{"formula": "Be₅Zr", "sg": "P6/mmm, No. 191", "xc": "DFT-PBEsol", "volume per atom [Å^3/atom]": 10.2}
{"formula": "Zn2SSe", "sg": "R3m", "xc": "DFT (LDA)", "volume per atom [Å^3/atom]": 20.2}
{"formula": "NbW₂MoS₅Te₃", "sg": "Pm, No. 6", "case": "-1% biaxial strain in the (001) plane", "xc": "DFT (LDA)", "volume per atom [Å^3/atom]": 19.8}
{"formula": "MnFeNi₂", "sg": "Imm2, No. 44", "case": "+0.5% biaxial strain in the (100) plane", "xc": "DFT-PBEsol", "volume per atom [Å^3/atom]": 10.7}
{"formula": "GaAlO3", "sg": "R3m", "case": "-1% biaxial strain in the (0001) plane", "xc": "TPSS", "volume per atom [Å^3/atom]": 9.7}
{"formula": "TiMo₃S₈", "sg": "P6̄m2, No. 187", "case": "-3% biaxial strain in the (0001) plane", "xc": "rev-vdW-DF2", "volume per atom [Å^3/atom]": 17.4}
{"formula": "InAuO", "sg": "Cmme, No. 67", "xc": "DFT-PBE", "volume per atom [Å^3/atom]": 21.7}
{"formula": "V₂Mn₃Ga₃", "sg": "P6₃/mcm, No. 193", "xc": "DFT-PBE", "volume per atom [Å^3/atom]": 14.7}
{"formula": "AuLi4", "sg": "R-3m", "xc": "PET-OMAD-S (machine-learned potential)", "volume per atom [Å^3/atom]": 17.5}
{"formula": "K2NiF4-type Ca₂GeO₄", "xc": "DFT-r2SCAN", "volume per atom [Å^3/atom]": 11.6, "measured": "Ca2GeO4 (Pnma): volume = 14.46 Å³/atom (295 K, diffraction)"}
{"formula": "InSbSe₃", "sg": "R3m, No. 160", "xc": "DFT (LDA)", "volume per atom [Å^3/atom]": 24.9}
{"formula": "C5Si", "sg": "P3m1", "xc": "GFN1-xTB (tight binding)", "volume per atom [Å^3/atom]": 7.3}
{"formula": "Ga₃AlN₃Sb", "sg": "P3m1, No. 156", "xc": "MACE-MPA-0 (machine-learned potential)", "remark": "doubtful: it relaxed to a cell whose proportions differ from the given one's by over 8%", "volume per atom [Å^3/atom]": 14.7}
{"formula": "ScCu2GaO4", "sg": "P-3m1", "case": "at 6 GPa", "xc": "DFT-PBEsol", "volume per atom [Å^3/atom]": 11.3}
{"formula": "Hf₂Ni", "sg": "I4/mcm, No. 140", "xc": "PET-OMat-S (machine-learned potential)", "volume per atom [Å^3/atom]": 17.8, "measured": "volume = 17.95 Å³/atom (diffraction)"}
{"formula": "TaNbN", "sg": "P4/nmm, No. 129", "xc": "DFT-PBE", "volume per atom [Å^3/atom]": 13.2}
{"formula": "CdZnSSe", "sg": "P3m1, No. 156", "xc": "DFT-PBEsol", "volume per atom [Å^3/atom]": 23.4}
{"formula": "Mg₃ZnO₄", "sg": "R3̄m, No. 166", "case": "+0.5% uniaxial strain along [0001]", "xc": "PBE+D3(BJ)", "volume per atom [Å^3/atom]": 9.5}
{"formula": "InGaPSb", "sg": "R3m", "xc": "PET-OMat-S (machine-learned potential)", "volume per atom [Å^3/atom]": 28.1}
{"formula": "Cd2TiSnO6", "sg": "R3", "case": "+2% biaxial strain in the (0001) plane", "xc": "DFT-r2SCAN", "volume per atom [Å^3/atom]": 12.8}
{"formula": "MnP-type FeP", "sg": "Pnma", "case": "+4.5% biaxial strain in the (001) plane", "xc": "DFT-PBEsol", "volume per atom [Å^3/atom]": 11.6, "measured": "unstrained FeP (Pnma): volume = 11.80 Å³/atom (diffraction)"}
{"formula": "In₂ScAlO₆", "sg": "P6̄m2, No. 187", "xc": "DFT (LDA)", "volume per atom [Å^3/atom]": 11.6}
{"formula": "HfZrPt₆B", "sg": "P4mm, No. 99", "xc": "SevenNet-0 (machine-learned potential)", "volume per atom [Å^3/atom]": 15.8}
{"formula": "Ge₃Si", "sg": "P3m1, No. 156", "case": "+1.2% uniaxial strain along [11-20]", "xc": "Tersoff (force field)", "volume per atom [Å^3/atom]": 22.1}
{"formula": "Ti₅Nb₂NiSi₈", "sg": "Pm, No. 6", "case": "-1% biaxial strain in the (001) plane", "xc": "DFT-r2SCAN", "volume per atom [Å^3/atom]": 14.6}
{"formula": "η-Ta₂N₃", "xc": "DFT-PBEsol", "volume per atom [Å^3/atom]": 9.8}
{"formula": "HfZrS4", "sg": "P-3m1", "case": "+4.5% biaxial strain in the (0001) plane", "xc": "DFT (LDA)", "volume per atom [Å^3/atom]": 22.4}
{"formula": "Ti2HfCN2", "sg": "P3m1", "xc": "DFT-PBE", "volume per atom [Å^3/atom]": 10.6}
{"formula": "FeCoPt₂", "sg": "F4̄3m, No. 216", "xc": "PET-OMat-S (machine-learned potential)", "volume per atom [Å^3/atom]": 14.1}
{"formula": "TaWCN", "sg": "R3m, No. 160", "xc": "MACE-MPA-0 (machine-learned potential)", "volume per atom [Å^3/atom]": 10.7}
{"formula": "HfTa3Se8", "sg": "I-42m", "xc": "MACE-MPA-0 (machine-learned potential)", "volume per atom [Å^3/atom]": 22.3}
{"formula": "TaNbS₅", "sg": "I4mm, No. 107", "xc": "DFT-PBEsol", "volume per atom [Å^3/atom]": 33.6}